Simulation summary

BEEF-vdW predicts that orthorhombic Ba3OSi [Imma] (P = 1.5 GPa) has an average volume per atom of 30.2 Å³ per atom.

r2SCAN+rVV10 gives Hg5SeTe4 [I-4] a formation energy of -0.17 eV atom⁻¹.

r2SCAN predicts that cubic Ba2LaO6Pd [Fm-3m] has a volumetric mass density of 6.520 g/cm^3, an avg. NN distance rNN of 2.215 Å, a unit cell dimension a of 8.561 Å and an avg. NN distance at the La site (6 neighbors) of 2.313 Å.

vdW-DF3-opt2 predicts that orthorhombic MoNb2W [Imm2] has an electronic density of states near the Fermi level (within about 0.4 eV) of 0.705 states/eV per atom.

HSE06 predicts that 2H-CuO2Y [P6_3/mmc] ((10-10) in-plane biaxial strain of -1.6%) has a calculated Eg^dir of 4.046 eV.

As measured, BPd3 (Pnma) has a volume of 12.49 Å³/atom (diffraction). SCAN gives hexagonal BPd3 [P6_322] an average volume per atom of 13.1 Å³ per atom.

r2SCAN+rVV10 predicts that Nb2Ni3RhAl6 [I4mm] has an average volume per atom of 13.6 Å³ per atom.

N12-SX predicts that KSnH [Ama2] (-1% biaxial strain in the (001) plane) has a calculated electronic band gap of 0.94 eV.

HSE06 gives tetragonal HfN3Sc2 [I4/mmm] an average volume per atom of 11.3 Å³ per atom.

PBEsol gives monoclinic HgMgSSe2Zn [Cc] a formation energy of -0.72 eV atom⁻¹.

r2SCAN gives Al3BN4 [P-43m] (at 6 GPa) a frequency of the lowest Γ-point optical mode (negative values denote imaginary frequencies) of 351.6 cm^-1, a one-third of the trace of the high-frequency dielectric tensor of 4.454, an orientationally averaged refractive index in the long-wavelength limit of 2.111 and a signed birefringence (nε − nω) of 0.000.

AM05 predicts that rhombohedral MgSSe4Zn4 [R3m] has a calculated Eg^dir of 1.402 eV.

r2SCAN predicts that rhombohedral Ni3Pt [R-3m] (+4.5% shear, axes [1-100] and [0001]) has an avg. NN distance rNN of 2.448 Å, a shortest Ni nearest-neighbour distance of 2.401 Å and a distance from Ni to its farthest first-shell neighbor of 2.674 Å.

PBEsol gives AlSnO3 [P-31m] (remark: without LO-TO splitting) a highest Γ-point phonon frequency of 738 cm^-1.

r2SCAN+D3(BJ) predicts that trigonal S6SnTaZr [P3m1] (at the lattice parameters of ZrTaSnSe6) has an avg. NN distance rNN of 2.566 Å and an avg. NN distance at the S site (3 neighbors) of 2.566 Å.

r2SCAN+rVV10 gives trigonal Hf3Se5SnTe3 [P3m1] an average volume per atom of 27.6 Å³ per atom.

HISS predicts that orthorhombic Al4BaSr [Imm2] has an electronic density of states near the Fermi level (within about 0.2 eV) of 0.105 states/eV per atom.

r2SCAN predicts that alpha-CdSO4 [Pmn21] (at 8 GPa) has a distance from S to its farthest first-shell neighbor of 1.471 Å and a volumetric strain of -8.178 %.

vdW-DF2 predicts that antiperovskite Ca3OSn ((111) in-plane biaxial strain of +1.5%) (remark: without LO-TO splitting) has a highest Γ-point phonon frequency of 271 cm^-1.

LAK predicts that trigonal AgIn2NiPd [P3m1] has a formation energy of -0.17 eV atom⁻¹.

As measured, CdI2 (phase not stated) has a band gap of 3.48 eV. rVV10 gives CdI2 [R-3m] a calculated electronic band gap of 1.72 eV.

SG4 gives tetragonal AlGaSc2 [P4/mmm] a frequency of the lowest Γ-point optical mode (negative values denote imaginary frequencies) of 36.53 cm^-1.

r2SCAN predicts that tetragonal GaIn2P3 [I-4m2] ((001) in-plane biaxial strain of -1.5%) has an average volume per atom of 23.4 Å³ per atom.

r2SCAN gives RbSrBi [P4/nmm] (remark: doubtful) a hole eff. mass (directional harmonic avg.) of 1.006 m_e.

r2SCAN predicts that orthorhombic HfSn2 [Cmcm] has an average volume per atom of 22.7 Å³ per atom.

HSE06 predicts that hexagonal BaCuP [P6_3/mmc] has a formation energy of -0.88 eV atom⁻¹.

When Nb0.25Ta0.75 (alloy, Im-3m) is measured, the Debye temperature is 260 K. PET-OMAD-S (machine-learned potential) gives tetragonal NbTa3 [P4/mmm] a C44 of 23.47 GPa, a Poisson's ratio (Hill) of 0.436, a polycrystalline longitudinal elastic wave velocity vl of 3.639 km/s, a S-wave velocity of the polycrystalline material of 1.225 km/s and a Debye characteristic temperature from elastic data of 159.4 K.

HSE06 gives NaGaH4 [F-43m] a calculated electronic band gap of 5.55 eV.

SevenNet-l3i5 (machine-learned potential) predicts that tetragonal BaPtSi3 [I4mm] has an average volume per atom of 20.1 Å³ per atom.

PBEsol gives tetragonal LiMgY2 [P4mm] (remark: without LO-TO splitting) a highest Γ-point phonon frequency of 309 cm^-1.

rSCAN gives tetragonal RhV2W [P4/mmm] (at the lattice parameters of Ti2WRh) an electronic density of states near the Fermi level (within about 0.2 eV) of 1.198 states/eV per atom and an average Fermi velocity of 2.179 10⁵ m/s.

MACE-MPA-0+D3(BJ) (machine-learned potential) predicts that SrKTlO2 [C2/m] has a S-wave velocity of the polycrystalline material of 1.875 km/s and a Debye characteristic temperature from elastic data of 225.2 K.